Simulation summary

| Formula | Space group | Case | Theory | Remark | Result | experiment |
|---|---|---|---|---|---|---|
| tin lead oxide Sn$_3$PbO$_8$ | #6 | (001) plane strained biaxially by -1% | CAM-B3LYP | - | calculated electronic band gap 4.8 eV | - |
| Sr2Ca2MgCdP4 | Cm | -1% uniaxial strain along [100] | r²SCAN | - | longest Sr–neighbour distance in the first coordination sphere 3.209 angstrom; ⟨ε$_⊥$⟩ 0.368 % | - |
| nickel manganese titanium oxide NiMn$_2$TiO$_6$ | #146 | - | PBEsol | - | ΔH$_f$ -1.9 eV/atom | - |
| HfTi3P2 | I4mm | - | PET-OMat-S (machine-learned potential) | - | lowest zone-center optical phonon frequency (negative if imaginary) 122.5 1/cm | - |
| Ta3As2 | P4/m | - | LDA | doubtful: it includes the strain energy of another functional's geometry | ΔH$_f$ -0.4 eV/atom | - |
| mercury tin selenide HgSn$_2$Se$_3$ | #139 | - | PBEsol | - | stiffness matrix element C33 86.28 GPa; stiffness matrix element C44 9.59 GPa; Poisson's ratio from the Hill-averaged bulk and shear moduli 0.363; longitudinal wave velocity of the polycrystalline aggregate 3.343 km s⁻¹; transverse sound velocity v$_t$ of the polycrystalline aggregate 1.552 km s⁻¹; Debye temperature Θ$_D$ from the average sound velocity 177.8 K | - |
| C6H4ClNO | P21 | +2% biaxial strain in the (100) plane, other dimensions held | rev-vdW-DF2 | doubtful | average electron effective mass 4.26 m_e | - |
| Ge$_5$SSe$_3$Te | #107 | - | r²SCAN | - | hole effective mass (harmonic mean over directions) 0.105 m_e | - |
| GeSnSTe | #119 | - | r²SCAN | - | average volume per atom 26 Å³/atom | - |
| CrTi$_3$CN | #38 | parallel spins | PBEsol | - | lattice parameter along the a axis 2.987 angstrom; length of lattice vector b 6.992 angstrom; lattice parameter c 6.668 angstrom; ρ 5.286 g cm⁻³; ⟨d$_{NN}$⟩ 1.995 angstrom | - |
| 6H-Ta$_2$Ba$_4$O$_9$ | #176 | - | PET-MAD-S 1.6 (machine-learned potential) | - | average volume per atom 18 Å³/atom | volume = 17.83 Å³/atom (diffraction) |
| Si3GeC6 | Cm | -2.4% uniaxial strain along [100] | SevenNet-0 (machine-learned potential) | - | average volume per atom 10 Å³/atom | - |
| Y-Pd-In compound Y$_2$Pd$_4$In$_3$ | #164 | - | PBEsol | - | density of states within about 0.2 eV of the Fermi energy 0.448 states/eV per atom | - |
| Ti$_3$Hf$_2$CN$_4$ | #107 | (110) plane strained biaxially by -3% | r²SCAN | - | average volume per atom 10 Å³/atom | - |
| Hf2N2Se | P63/mmc | - | PET-OMat-S (machine-learned potential) | - | G$_{Hill}$ 75.64 GPa; Young's modulus E in the Hill approximation 196.5 GPa; stiffness matrix element C11 270.9 GPa; stiffness matrix element C12 141.2 GPa; stiffness matrix element C13 96.57 GPa; stiffness matrix element C33 261.0 GPa | - |
| magnesium zirconium titanium oxide Mg$_4$ZrTiO$_8$ | #2 | - | MACE-MPA-0 (machine-learned potential) | - | average volume per atom 13 Å³/atom | - |
| Pt$_2$SnSSe$_5$ | #156 | (0001) plane strained biaxially by +3% | r²SCAN+D3(BJ) | - | density of states within about 0.2 eV of the Fermi energy 0.122 states/eV per atom; E$_{strained}$ − E$_{unstrained}$ 19.14 meV/atom; average in-plane normal stress (+ tensile, − compressive) 4.540 GPa | - |
| lutetium iron cobalt carbide LuFe$_2$CoC | #123 | in the ScFe$_2$CoC lattice | PBEsol+DMFT | doubtful: a control may not isolate what it is meant to, or may not be quite as described | largest long-lived d-shell local moment in the paramagnetic state 0.752 μ_B; maximum short-time (τ = 0) d-shell moment 1.855 μ_B; QP mass enhancement 2.041 | - |
| Sc$_6$La$_2$SbAs$_7$ | #44 | - | SevenNet-l3i5 (machine-learned potential) | - | lowest zone-center optical phonon frequency (negative if imaginary) 71.51 1/cm | - |
| gold aluminum indium oxide Au$_2$AlInO$_4$ | #166 | - | HSE06 | - | average volume per atom 13 Å³/atom | - |
| strontium lanthanum nitride SrLaN | #129 | - | SG4 | - | ΔH$_f$ -0.7 eV/atom | - |
| C$_{10}$H$_6$Se$_2$ | #2 | - | HSE06+D3 | - | calculated smallest direct gap 3.223 eV; hole effective mass (harmonic mean over directions) 2.346 m_e | - |
| Li$_2$TeS$_4$ | #121 | - | rev-vdW-DF2 | - | average electron effective mass 1.17 m_e | - |
| CsCu2P | I41/amd | at 0.5 GPa | HSE06 | - | volumetric change -1.435 % | - |